Calculated properties

Q: What does the Hubbard-I limit (on PBEsol, with multiplets scaled to measurement) give for EuMoO4Br (#12)?
A: The valence of the lanthanide in the Hubbard-I limit is 3 and the charge-transfer energy from the filled bands to the 4f shell is 2.5 eV.

Q: What does r²SCAN+U give for K3Fe4O8 (P-4)?
A: The volume is 16.3 Å³ per atom.

Task: estimate the r2SCAN result for FeGa2 (#131).
Answer: volume 15.2 Å³ per atom

Q: What does r²SCAN+U give for V2O3F4 (#15)?
A: The net moment is 0.00 μB per atom.

Q: What does r²SCAN+U give for LiFeP3O9 (#1)?
A: The energy of formation is -2.33 eV per atom.

Q: What does r2SCAN give for Gd3In (#221)?
A: The shear modulus is 32 GPa and the Young's modulus is 79 GPa.

Q: What does r²SCAN+U+rVV10 give for chromium arsenate (#109)?
A: The density is 5.55 g/cm³ and the energy above competing phases is -47 meV/atom.

Q: What does r2SCAN give for Pt2NiGe (#140)?
A: The density is 15.53 g/cm³, the energy above competing phases is 57 meV/atom, the cohesive energy is 5.25 eV/atom and the states at Fermi level is 0.28 per eV per atom.

Q: What does r2SCAN give for La2Mn2GaGe3 (#119)?
A: The net moment is 0.00 μB per atom.

Task: estimate the r²SCAN+rVV10 result for TlSbO3 (#163).
Answer: density 7.21 g/cm³, energy above competing phases -82 meV/atom and cohesive energy 4.17 eV/atom

Task: estimate the r2SCAN result for Ti3PbBi2 (#187).
Answer: net moment 0.00 μB per atom

Task: estimate the r²SCAN+U result for Al2CrO4 (#141).
Answer: energy of formation -2.84 eV per atom

Task: estimate the r2SCAN result for KLaNbMoO6 (P63/mmc).
Answer: largest atomic moment 0.97 μB, magnetisation 0.00 T and lead of parallel spins over the best other order -153 meV per magnetic atom

In the lab, CrF2 (monoclinic, P21/c) shows a formation enthalpy of -754 kJ/mol, or -2.6 eV/atom.
Q: What does r²SCANh give for chromium(II) fluoride (#61)?
A: The energy of formation is -2.87 eV per atom.

Q: What does HSE06 give for SrGeIrO6 (#149)?
A: The calculated band gap is 1.82 eV.

Task: estimate the r²SCAN+rVV10 result for KLi2Bi (#225).
Answer: volume 24.3 Å³ per atom

Task: estimate the HSE06 result for Y3ScO6 (#148).
Answer: calculated least direct gap 6.22 eV

Task: estimate the r2SCAN result for CePtBi (F-43m).
Answer: density 11.16 g/cm³, energy above competing phases -96 meV/atom and cohesive energy 5.10 eV/atom

Task: estimate the PBE result for YTi2Si2 (#139).
Answer: density 4.33 g/cm³, energy above competing phases 81 meV/atom, cohesive energy 5.48 eV/atom and states at Fermi level 1.03 per eV per atom

Q: What does r²SCAN+rVV10 give for NaLi2Bi (#225)?
A: The density is 4.91 g/cm³, the energy above competing phases is -17 meV/atom and the cohesive energy is 2.33 eV/atom.

Task: estimate the r2SCAN result for Ca4Gd3I17 (#1).
Answer: volume 47.5 Å³ per atom

Task: estimate the r2SCAN result for NaDyO2 (#15).
Answer: volume 13.5 Å³ per atom

Q: What does r²SCAN+U give for SrFe2O4 (#155)?
A: The largest atomic moment is 3.62 μB, the magnetisation is 0.00 T and the lead of parallel spins over the best other order is -357 meV per magnetic atom.

Q: What does r²SCAN+rVV10 give for copper(II) perrhenate (#12)?
A: The volume is 14.6 Å³ per atom.